First-principles data

orthorhombic MgBi2O6 in Cmmm
functional: HSE12
calculated smallest direct gap: 0.676 eV
lab value: MgBi2O6 (P42/mnm): optical gap 1.8 eV (at an unstated temperature, on a degenerate n-type polycrystal)

rhombohedral InAlS3 in R3c, (0001) biaxial strain, ε = +1%
functional: HSE06@PBE
calculated smallest direct gap: 2.667 eV

Rb2CuAuCl2Br4 in I4/mmm, at 0.5 GPa
functional: hybrid DFT (HSE06)
calculated smallest direct gap: 1.135 eV

triclinic TeCl in P-1
functional: rev-vdW-DF2
remark: doubtful: it relaxed to a cell whose proportions differ from the given one's by over 8%
calculated smallest direct gap: 0.796 eV

monoclinic AsS2 in C2/m, +2% strain along [010], no Poisson relaxation
functional: evGW0@PBEsol
calculated smallest direct gap: 2.062 eV

trigonal CaSn2S3 in P-3m1
functional: hybrid DFT (HSE06)
calculated smallest direct gap: 0.905 eV
median energy of the optical transitions: 4.236 eV

Sc2S3 in Fddd, at 0.5 GPa
functional: hybrid DFT (HSE06)
calculated smallest direct gap: 2.005 eV
hole mass (harmonic mean over directions): 0.456 m_e
lab value: Sc2S3 (Fddd) at ambient pressure: band gap 2.53 eV (powder, diffuse reflection spectroscopy)

tetragonal MgZnHg2Te4 in I-42m, (001) biaxial strain, ε = +2%
functional: hybrid DFT (HSE06)
calculated smallest direct gap: 1.113 eV
energy relative to the unstrained cell: 3.644 meV/atom
mean in-plane stress, positive in tension: 0.887 GPa